DFT results

## ThCr2Si2-type SrCo₂Si₂ (space group I4/mmm)
r2SCAN results
phonon-limited resistivity at 300 K: 15.4 μΩ cm

## VNO₂F₆ (space group Cmmm), at 1 GPa
DSH results
theoretical smallest direct gap: 8.111 eV

## ordered Ge₀.₅Si₂.₅N₄ (space group F4̄3m), +1.6% uniaxial strain along [111]
PBEsol results
volume: 8.6 Å³/atom

## Dy2CuAu (space group Fm-3m)
r2SCAN results
density of states within about 0.2 eV of the Fermi level: 4.228 states/eV per atom
mean Fermi velocity: 0.869 10⁵ m/s
spin polarisation near the Fermi level: -87.67 %
largest spin moment on one atom: 4.648 μB

## scheelite-type ScVO₄, +0.75% biaxial strain in the (001) plane
PET-OMat-S (machine-learned potential) results
volume: 10.9 Å³/atom
experiment: unstrained ScVO4 (I41/amd): volume = 11.79 Å³/atom (296 K, diffraction)

## NbSe₄ (space group P4/mcc)
HSE06 results
density of states within about 0.2 eV of the Fermi level: 0.162 states/eV per atom

## K₂MgI₄ (space group I4/mmm)
TASK results
hole mass (harmonic mean over directions): 1.459 m_e

## Co₃PtN (space group Pm3̄m)
MACE-MPA-0 (machine-learned potential) results
volume: 10.6 Å³/atom

## Ti₅Te (space group C2/m)
PBEsol results
bulk modulus: 119 GPa

## RhNiMg₂ (space group P4/mmm)
RPA@r2SCAN results
formation energy: -0.33 eV/atom

## Mg₂CdTi₃Ru₃Ir₃ (space group Imm2)
MACE-MPA-0 (machine-learned potential) results
bulk modulus: 186 GPa

## SnGeSi6 (space group P-42m)
HSE06 results
theoretical smallest direct gap: 0.698 eV